Calculated properties

crystal  symmetry  case  theory  calculated minimum direct band gap [eV]  expt.
MgZnO2  P4/nmm  -  revM11  10.82  MgZnO2 (alloy, P63mc): band gap 4.5 eV (film)
BaZnOPo  P63mc  -  DD-r2SCANH  2.241  -
litharge (plumbous oxide)  -  (110)-plane biaxial strain: +1.5%  B3PW91  3.527  unstrained PbO (P4/nmm): smallest direct gap 2.84 eV (300 K, optical absorption)
Na3LuBr6  R3  keeping the Na3LuCl6 lattice  GGA-PBEsol  4.732  -